{"formula": "V5Mo3", "sg": "P4/mmm", "xc": "r2SCAN", "cell volume per atom [Å³ per atom]": 14.1}
{"formula": "monoclinic InGa2NAsP", "sg": "Cm, #8", "xc": "r2SCAN", "cell volume per atom [Å³ per atom]": 19.4}
{"formula": "cubic SrMoS3", "sg": "Pm-3m, #221", "xc": "PBEsol", "cell volume per atom [Å³ per atom]": 20.8}
{"formula": "cubic VBiO3", "sg": "Pm-3m, #221", "xc": "SCAN+rVV10", "remark": "not the ground state", "cell volume per atom [Å³ per atom]": 11.7}
{"formula": "orthorhombic Co2Ni2Cu3", "sg": "Imm2, #44", "xc": "EAM (force field)", "cell volume per atom [Å³ per atom]": 11.3}
{"formula": "monoclinic Ca2Pd2TeSeO12", "sg": "C2, #5", "xc": "HSE06", "cell volume per atom [Å³ per atom]": 12.4}
{"formula": "orthorhombic Nb2PtPd3", "sg": "Pmm2, #25", "case": "biaxially strained by -1.5% in the (100) plane", "xc": "PET-OMAD-S (machine-learned potential)", "cell volume per atom [Å³ per atom]": 15.2}
{"formula": "orthorhombic FePd2PtNi4", "sg": "Pmmm, #47", "xc": "EAM (force field)", "cell volume per atom [Å³ per atom]": 12.4}
{"formula": "FeNiCu2", "sg": "P4mm", "xc": "PBEsol", "cell volume per atom [Å³ per atom]": 11.1}
{"formula": "Mg2SnCdTe4", "sg": "C2/m", "xc": "LDA", "cell volume per atom [Å³ per atom]": 27.1}
{"formula": "monoclinic Ti2W5", "sg": "C2/m, #12", "xc": "HSE06", "cell volume per atom [Å³ per atom]": 15.8}
{"formula": "cubic NiFe", "sg": "Pm-3m, #221", "experiment": "NiFe (P4/mmm): volume 11.49 Å³/atom (diffraction)", "xc": "r2SCAN", "cell volume per atom [Å³ per atom]": 11.4}
{"formula": "CsMoBr6", "sg": "R-3m", "xc": "PBEsol", "cell volume per atom [Å³ per atom]": 32.7}
{"formula": "La4NiPt3Sn2", "sg": "Cm", "case": "+2% biaxial strain in the (010) plane", "xc": "r2SCAN", "cell volume per atom [Å³ per atom]": 25.0}
{"formula": "monoclinic CrHgTe4", "sg": "P2/m, #10", "xc": "MACE-MPA-0 (machine-learned potential)", "cell volume per atom [Å³ per atom]": 30.0}
{"formula": "hexagonal NaAlO2", "sg": "P63/mmc, #194", "xc": "MS-PBEl", "cell volume per atom [Å³ per atom]": 11.4}
{"formula": "rhombohedral Rh4GaGe3", "sg": "R3, #146", "xc": "PBEsol", "cell volume per atom [Å³ per atom]": 14.1}
{"formula": "tetragonal Ta3Co2Cu", "sg": "P4/mmm, #123", "xc": "LDA", "cell volume per atom [Å³ per atom]": 13.6}
{"formula": "cubic Sr2CoWO6", "sg": "Fm-3m, #225", "case": "biaxially strained by -0.8% in the (001) plane", "experiment": "unstrained Sr2CoWO6 (P21/c): volume 12.39 Å³/atom (diffraction)", "xc": "PBEsol", "cell volume per atom [Å³ per atom]": 12.0}
{"formula": "cubic Nb8Ta3AlMo4", "sg": "Pm-3m, #221", "xc": "PBEsol", "cell volume per atom [Å³ per atom]": 16.8}
{"formula": "orthorhombic MoPd", "sg": "Pmma, #51", "case": "biaxially strained by +1.5% in the (100) plane", "xc": "PET-OMAD-S (machine-learned potential)", "cell volume per atom [Å³ per atom]": 15.0}
{"formula": "ilmenite LiNbO3", "case": "under uniaxial strain of +1.5% in the [1-100] direction", "experiment": "unstrained LiNbO3 (R-3): volume 11.26 Å³/atom (diffraction)", "xc": "PET-OMat-S (machine-learned potential)", "cell volume per atom [Å³ per atom]": 11.7}
{"formula": "TaVSi2As2", "sg": "P4mm", "case": "+2.4% biaxial strain in the (110) plane", "xc": "r2SCAN", "cell volume per atom [Å³ per atom]": 15.8}
{"formula": "orthorhombic Pb3O4", "sg": "Pbam, #55", "experiment": "Pb3O4 (P42/mbc): volume 18.20 Å³/atom (293 K, diffraction)", "xc": "MACE-MPA-0 (machine-learned potential)", "cell volume per atom [Å³ per atom]": 18.2}